Sc₂Zr₂CoNiZn₂ [#107], at 2 GPa by PET-OMat-S (machine-learned potential) -> volume 17 Å³/atom
LaLu₂NO₂ [#164] by BEEF-vdW -> density of states within about 0.2 eV of the Fermi energy 0.178 states/eV per atom
LaCo₂SbAs [#42] by HSE12s (remark: doubtful: it relaxed to a cell whose proportions differ from the given one's by over 8%) -> magnetization M 0.8 Bohr magnetons per atom
Fe₂IrAu [#12] by hybrid DFT (HSE06) -> volume 14 Å³/atom
Sr2LaFeRu2O9 [P-3m1] by PBEsol+DMFT -> calculated energy gap 0.0 eV
NbVO₅ [#129] by DFT (PBEsol) -> elastic stiffness c33 106.7 GPa, elastic stiffness c44 35.46 GPa, ν_VRH 0.286, longitudinal wave speed cL in a polycrystal 6.247 km s⁻¹, isotropic aggregate VS 3.421 km s⁻¹, Debye temperature from elastic constants 479.3 K
ordered BCl₁.₅I₁.₅ [#6], at 4.5 GPa by GW (G₀W₀@HSE06) -> calculated energy gap 4.7 eV
TlAlPAs [#160] by DFT (r2SCAN) -> calculated minimum direct energy gap 0.361 eV
In₆SbAs₅ [#8] by MACE-MPA-0 (machine-learned potential) -> volume 31 Å³/atom
HgMoO4 [C2/c], +2.4% biaxial strain in the (100) plane by DFT (PBEsol) (remark: without LO-TO splitting) -> highest phonon wavenumber at q = 0 (without LO–TO splitting) 918 1/cm
Pt₂PdAl [#69] by BLYP -> density of states within about 0.2 eV of the Fermi energy 0.532 states/eV per atom
PdCoO₂ delafossite, uniaxial strain ∥ [11̄00]: +1.5%, transverse dimensions constant by hybrid DFT (HSE06) (remark: without LO-TO splitting) -> highest phonon wavenumber at q = 0 (without LO–TO splitting) 744 1/cm [measured: unstrained PdCoO2 (delafossite, R-3m): highest zone-centre phonon = 730 cm⁻¹ (single crystal)]
silicon monosulfide [#36], ε_biax = +3% in the (010) plane, all other strains zero by HSE06+D3(BJ) -> energy difference ΔE with respect to the unstrained lattice 17.03 meV per atom, ⟨σ∥⟩ (tension positive) 4.021 GPa
CsTlCu2Cl4 [I222] by r²SCAN+SOC -> harmonic mean of the directional hole effective masses 2.202 m0
Zr₃Te₃SSe₂ [#8] by DFT (r2SCAN) -> density of states within about 0.4 eV of the Fermi energy 0.200 states/eV per atom
NbTaW₂Si₂ [#42] by DFT (r2SCAN) (remark: without LO-TO splitting) -> highest phonon wavenumber at q = 0 (without LO–TO splitting) 470 1/cm
BeZnSnPbAs4 [I-4] by r²SCAN+SOC -> calculated energy gap 0.0 eV
ordered Ge₀.₂Si₀.₈ [#44] by PBE0 -> calculated minimum direct energy gap 2.020 eV
VInO₂ [#166] by HISS -> volume 13 Å³/atom
Al₄NP₃ [#38] by PET-MAD-S 1.6 (machine-learned potential) -> lowest zone-center optical phonon frequency (negative if imaginary) 116.3 1/cm
ruthenium metal, +2% [11̄00] uniaxial strain by hybrid DFT (HSE06) -> calculated energy gap 0.0 eV [measured: unstrained Ru (hexagonal, P63/mmc): band gap = 0 eV (a metal, no gap)]
Ti₄MoWAl₆ [#12], -0.8% [010] uniaxial strain by DFT (PBEsol) -> volume 15 Å³/atom
IrRhAl₄ [#12] by hybrid DFT (HSE06) -> lowest zone-center optical phonon frequency (negative if imaginary) 114.6 1/cm
NbMo₃Pd₈ [#12] by PET-OMat-S (machine-learned potential) -> ΔHf -0.2 eV/atom